Computed values

Task: estimate the BSE on r²SCAN result for Na3VOS3 (R3m).
Answer: O K-edge XLD 3.28 Mb and redshift of the first oxygen K-edge peak from the conduction band onset by the Bethe-Salpeter equation 2.0 eV

Task: estimate the r²SCAN+U result for FeCr3O6 (R3).
Answer: formation energy -2.20 eV atom⁻¹

Q: What does r²SCAN+rVV10 give for Cs2CdSnSe4 (C2/c)?
A: The crystallographic density Dx is 4.77 g/cc, the energy relative to competing phases is -14 meV atom⁻¹ and the energy of cohesion is 3.17 eV atom⁻¹.

Q: What does G0W0 from r²SCAN (with r²SCAN's spin-orbit coupling added) give for 1T-SnSe2 (P-3m1, No. 164)?
A: The calculated difference between the direct and fundamental band gaps (G0W0+SOC) is 0.56 eV.

Task: estimate the r²SCAN+rVV10 result for TaNa3SeS3 (R3c, No. 161).
Answer: crystallographic density Dx 3.76 g/cc, energy relative to competing phases 15 meV atom⁻¹ and energy of cohesion 4.24 eV atom⁻¹

Q: What does r²SCAN+rVV10 give for Lu2PtC (R-3m)?
A: The net magnetization is 0.00 μB/atom.

Task: estimate the r2SCAN meta-GGA result for WTi(011) surface (Cmmm, No. 65).
Answer: surface energy per unit area 2.67 J/m²

Q: What does r2SCAN meta-GGA give for Al2BeSiO6 (I4_1/amd, No. 141)?
A: The net magnetization is 0.00 μB/atom.

Q: What does r2SCAN meta-GGA give for InSbTe3 (R3m, No. 160)?
A: The volume is 36.7 Å³/atom.

Task: estimate the r2SCAN meta-GGA result for Zr4O9(110) surface (P1, No. 1) (remark: may be polar).
Answer: surface energy per unit area 1.14 J/m²

Q: What does a thermal average over PBEsol's bands (fitted to HSE06's) give for Be3P2 (P2_13, No. 198) (carriers: electrons)?
A: The m*_cond (electrons, HSE06 bands) is 0.706 m_0.

Q: What does r²SCAN, Reuss's bound at 300 K give for D019 Co3W?
A: The Reuss bulk modulus KR at 300 K (r2SCAN) is 237.7 GPa.

Task: estimate the DD-r²SCANH with spin-orbit coupling result for Ni2Y2O7 (Fd-3m, No. 227).
Answer: smallest vertical gap relative to the band gap Eg, both from DD-r2SCANH 0.06 eV

Q: What does HSE06 hybrid DFT give for Mn2Sb2S5 (C2/m)?
A: The calculated minimum direct band gap is 0.87 eV.

Q: What does HSE06 hybrid DFT give for BiDy3Cs4Se2S6 (R-3m, No. 166) (remark: 4f levels left out)?
A: The calculated band gap Eg is 2.97 eV.

Task: estimate the r2SCAN meta-GGA result for MoHf3 (R-3m, No. 166).
Answer: majority-minus-minority spin polarisation of the current 0.00 %, lowest Drude plasma frequency in any crystal direction 5.38 eV, max. eigenvalue of the ωp tensor 6.25 eV, ρλ product 6.7 10⁻¹⁶ Ω m², best-axis ρλ product 5.6 10⁻¹⁶ Ω m² and ρλ along the worst axis 7.5 10⁻¹⁶ Ω m²

Q: What does r2SCAN meta-GGA give for V4KO10F(100) surface (Cmc2_1, No. 36)?
A: The surface energy per unit area is 0.20 J/m².

Q: What does r²SCAN+rVV10 give for Sn2PbGeTe4(01-18) surface (R3m, No. 160)?
A: The surface energy per unit area is 0.35 J/m².

Q: What does r²SCAN+rVV10 give for Li3Se4 (P1, No. 1)?
A: The shear modulus is 10 GPa and the E is 27 GPa.

Q: What does r2SCAN meta-GGA give for Al8Ti5B26 (P6/mmm, No. 191)?
A: The shear modulus is 146 GPa and the E is 357 GPa.

Q: What does r2SCAN meta-GGA give for CaNaI3 (R3c, No. 161)?
A: The crystallographic density Dx is 3.74 g/cc, the energy relative to competing phases is 25 meV atom⁻¹ and the energy of cohesion is 3.07 eV atom⁻¹.

When ThSiO4 (I41/amd) is measured, the formation enthalpy is -3.6577 eV/atom (thorite, 298.15 K).
Task: estimate the r2SCAN meta-GGA result for thorite (ThSiO4).
Answer: formation energy -3.63 eV atom⁻¹

Q: What does HSE06 hybrid DFT give for Re2CrCaNa2B6P12 (Cm, No. 8)?
A: The net magnetization is 0.00 μB/atom.

As measured, LaBN2 (P-1) has a volume of 12.64 Å³/atom (diffraction).
Q: What does r²SCAN+rVV10 give for LaBN2 (Cmc2_1, No. 36)?
A: The volume is 13.3 Å³/atom.

Q: What does r2SCAN meta-GGA give for orthorhombic ZnGeN2 (temperature: 300, grain: 2)?
A: The maximum directional lattice thermal conductivity at 300 K from the Boltzmann transport equation with r2SCAN is 67.74 W m⁻¹ K⁻¹, the Tr(κL)/3 of the isotopically pure material at 300 K (BTE, r2SCAN functional) is 69.55 W m⁻¹ K⁻¹, the 4ph scattering rate Γ_4ph normalised by the total rate for heat-carrying modes at 300 K (BTE with r2SCAN force constants) is 3.8 %, the mean free path above which phonons carry half of the heat at 300 K (Boltzmann transport, r²SCAN) is 461.5 nm, the a-axis lattice thermal conductivity at 300 K (r2SCAN, phonon BTE) is 62.44 W m⁻¹ K⁻¹ and the κ_lat,b (300 K, BTE, r2SCAN) is 63.18 W m⁻¹ K⁻¹.

Q: What does r2SCAN meta-GGA give for Zn2CdGe3As2P4(106) surface (I-42d, No. 122)?
A: The surface energy per unit area is 0.78 J/m².

Task: estimate the r2SCAN meta-GGA result for Al2Ag5Ni (P4/mmm, No. 123).
Answer: net magnetization 0.00 μB/atom

Task: estimate the r²SCAN+rVV10 result for the (010) surface of (NO)(PF6) (Cm).
Answer: surface energy per unit area 0.21 J/m²

Q: What does r²SCAN+rVV10 give for Cs2Te2S(001) surface (P2_1, No. 4)?
A: The surface energy per unit area is 0.23 J/m².

Q: What does r2SCAN meta-GGA give for Ba3Ca4Ru (C2/m)?
A: The formation energy is 0.10 eV atom⁻¹.

Task: estimate the r²SCAN, with independent particles result for W2TaGeSi5 (I4mm, No. 107).
Answer: optical constant k of the film at 365 nm 2.50 and real part of the film's complex refractive index at 365 nm 4.05

In experiments on InSb (F-43m), the volume is 33.98 Å³/atom (diffraction).
Q: What does HSE06 hybrid DFT give for 4H-InSb?
A: The volume is 35.1 Å³/atom.